Computed values

A (001)-oriented surface of orthorhombic VO₂ (vanadium(IV) oxide) [Pnma] (16.8 Å film) was studied in PBEsol, where its surface formation energy equals 1.1 J/m². Within PBE, a silicon-on-aluminum substitution in tetragonal Mg-Al compound MgAl₂ [I4₁/amd] (under +1.5% of biaxial strain in the (001) plane, 1 in 16) is found to have a mean density of states in a window of roughly ±0.4 eV centred on E_F of 0.383 states/eV per atom. Within PBEsol, a manganese-on-lithium substitution (site 1 of 2) in rhombohedral Ti-Nb-Li compound TiNb₃Li₄ [R3̄m] (under -1% of biaxial strain in the (111) plane, 1 in 16) is found to have a lattice parameter a of 8.666 Å, a unit cell dimension c of 5.394 Å, an average of the 8 shortest interatomic distances from the doping site of 2.607 Å and an atomic volume change ΔΩ/Ω_0 of -0.091 %. Within vdW-DF-cx, an isolated sheet of hexagonal BN (boron nitride) [P6̄m2] (1 layer) is found to have a theoretical E_g of 4.2 eV. When BN (P-6m2) is measured, the optical gap is 5.83 eV (film, 1 layer, UV-vis absorption). Within PET-OMAD-S (machine-learned potential), monoclinic In₃Ga₂As₅ (indium gallium arsenide) [Cm] is found to have a bulk modulus K of 56 GPa. cubic In₄AsN₃ [Pm3̄m] was studied in TPSS (remark: doubtful), where its mean density of states in a window of roughly ±0.4 eV centred on E_F equals 0.211 states/eV per atom. An isolated sheet of BiSbS₂Te was studied in r²SCAN, where its ionisation energy equals 6.2 eV. Within HSE06@PBE, a (100)-oriented surface of orthorhombic CsCNS [Pnma] (11.9 Å film) is found to have a theoretical E_g of 5.1 eV.